Simulation summary

Experiment gives GaP (P63mc) a band gap of 2.19 eV (nanostructure, film, 10 K, photoluminescence excitation). When wurtzite GaP in P63mc, No. 186 is calculated with GW (G0W0@r²SCAN), the calculated largest spacing between adjacent energy levels near the Fermi level is 2.196 eV and the calculated E_LUMO − E_HOMO is 2.196 eV. We ran LDA on hexagonal TiV2 in P63/mmc, No. 194 (remark: doubtful: it includes the strain energy of another functional's geometry) and found that its formation energy from the elements is 0.08 eV per atom. When tetragonal Y5PtS4 in I4/mmm, No. 139 is calculated with PBEsol, the bulk modulus is 96 GPa. We ran PBEsol on rhombohedral Mo2CoNiSi2 in R3m, No. 160 (remark: without LO-TO splitting) and found that its highest phonon wavenumber at q = 0 (without LO–TO splitting) is 344 cm⁻¹. We ran PBEsol on ScPtNiSn in F-43m and found that its a-axis lattice constant is 6.373 Å. We ran r2SCAN on the (11-20) surface of Ti2InN in R-3m (6.1 Å film) and found that its work function φ is 3.55 eV. We ran PBEsol on the Li_i^0 defect in monoclinic LiCrS2 in C2/m, No. 12 (32-atom cell) and found that its calculated largest spacing between adjacent energy levels near the Fermi level is 0.636 eV and its calculated E_LUMO − E_HOMO is 0.000 eV. We ran r2SCAN on the (100) facet of tetragonal TaPd2Cu in I4/mmm, No. 139 (5.8 Å film) and found that its work function φ is 4.76 eV. When orthorhombic V5Ir in Cmmm, No. 65 is calculated with r2SCAN, the cell volume per atom is 13.2 Å3/atom. When a neutral Te interstitial in CuGa4AlTe8 in P-42m (28-atom cell) is calculated with r2SCAN, the maximum host-atom displacement Δr_max is 0.899 Å. When Ir8Pt in C2/m is calculated with HSE06, the calculated electronic band gap is 0.00 eV. When tetragonal RaFAt in P4/nmm, No. 129 is calculated with PET-MAD-S 1.6 (machine-learned potential), the cell volume per atom is 35.0 Å3/atom.